Computed values

Hf3MoZn2 (P-3m1, No. 164) by phonons alone in r2SCAN, at 300 K → electron mean free path λ at 300 K (r2SCAN) 3.3 nm
alpha-VIr (Cmmm) by r²SCAN → E_f -0.6 eV/atom
beta-GaS, temperature: 300 by Boltzmann equation in the hybrid HSE06+D3 → average κ_L at 300 K (HSE06, BTE) 27.17 W/m·K, lowest directional lattice thermal conductivity at 300 K from the Boltzmann transport equation with HSE06 3.64 W/m·K, κ_L anisotropy (max/min) at 300 K from the HSE06 phonon BTE 10.71, mode-averaged relative phonon linewidth ⟨Γ/ω⟩ (HSE06 + BTE, 300 K) 0.48 %, coherence fraction κ_C/κ_L at 300 K (HSE06, BTE) 0.16 % [experiment: thermal conductivity 10 W/(m K) (single crystal, in the basal plane, 295 K, steady-state heat flow)]
Sr3Ni4As4 (Immm, No. 71) by r²SCAN → modulus of rigidity (G) 41 GPa, modulus of elasticity 106 GPa
(01-12)-oriented La2MgNiO6 surface (R-3, No. 148), spin polarization neglected by r2SCAN+U (remark: may be polar) → specific surface energy 1.8 J m⁻²
Li3CuNb4O12 (P1, No. 1) by r²SCAN → calculated density 5.01 g cm⁻³, energy above the lowest-energy combination of other phases 26 meV atom⁻¹, cohesive energy 6.04 eV/atom
Y2GeI2 (R-3m, No. 166) by HSE06 (remark: with a gap too narrow to bar tunnelling) → DIBL of the nFET 71 mV/V, NMOS subthreshold slope 72 mV per decade
Zr3TlO (Cmcm, No. 63) by Ziman's formula (on r2SCAN's electron-phonon coupling, with PBEsol's spin-orbit correction) → temperature coefficient of the phonon-limited resistivity at 300 K (r2SCAN, with any spin-orbit correction) 0.367 % per K
CaNi5 (P6/mmm) by r²SCAN → K_0 139 GPa
alarsite (AlAsO4) by G₀W₀@r2SCAN (with r2SCAN's spin-orbit coupling added) → computed minimum direct band gap (G0W0+SOC) 8.08 eV, smallest vertical gap minus band gap by single-shot GW including spin-orbit effects 0.07 eV
defect chalcopyrite ZnGa2Se4 (I-4) by DD-RSH-CAM with spin-orbit coupling → computed band-gap energy 2.9 eV [experiment: band gap 2.2 eV (defect chalcopyrite, 298 K, approximate)]
Sb2TeS2 (C2/m) by AMSET without the carriers' screening of phonons (r2SCAN's bands fitted to HSE06's, with spin-orbit coupling) → ratio of POP to total scattering rate for electrons in the pristine crystal at T = 600 K 94 %, ratio of the maximum n-type power factor along the best axis to the worst-axis power factor at the same carrier concentration (AMSET, 600 K) 2.7, AMSET power factor at 600 K and optimal electron doping along the most favourable axis 11.5 μW/(cm K²), electron conductivity σ_n at 600 K (10¹⁹ electrons/cm³, AMSET) 35 S/cm, electron drift mobility μ computed using AMSET at a carrier density of 10¹⁹ cm⁻³ and 600 K 22 cm²/(V s)
AgAl3As2Te2 (P-4m2) by r²SCAN → maximum directional lattice thermal conductivity at 300 K from the Boltzmann transport equation with r2SCAN 3.82 W/m·K
SrCaMnTiO6 (Pma2, No. 28) by r2SCAN+U → E_f -3.0 eV/atom
DyInO3 (P63cm) by r2SCAN+rVV10 → E_f -2.9 eV/atom
BaTbCuO2(BO3) (P4bm, No. 100), temperature: 300, mass of: Ba, mass: 40.0 by Boltzmann equation in r2SCAN+U, with Ba's mass set to 40 (remark: without scattering by spins) → lattice thermal conductivity along the b axis at 300 K (BTE, r2SCAN+U) with the atomic mass of one element modified 4.40 W/m·K, κ_ph ∥ c (300 K, phonon BTE, r2SCAN+U, mass of one atomic species changed) 1.81 W/m·K